K5AuP2 (P63/mmc): theory against experiment

### Lattice constant a
| source | value | notes |
|---|---|---|
| PBEsol | 5.597 Å | calculated |
| HSE06 | 5.674 Å | calculated |
| measured | 5.636 Å | single crystal, single-crystal X-ray diffraction |

### Volume
| source | value | notes |
|---|---|---|
| PBEsol | 31.54 Å³/atom | calculated |
| PET-OMAD-S (machine-learned potential) | 31.64 Å³/atom | calculated |
| r2SCAN+rVV10 | 31.61 Å³/atom | calculated |
| r2SCAN | 32.29 Å³/atom | calculated |
| revPBE | 34.88 Å³/atom | calculated |
| PBE | 33.25 Å³/atom | calculated |
| measured | 32.18 Å³/atom | diffraction |

### Lattice constant c
| source | value | notes |
|---|---|---|
| HSE06 | 18.76 Å | calculated |
| PBEsol | 18.6 Å | calculated |
| measured | 18.716 Å | diffraction |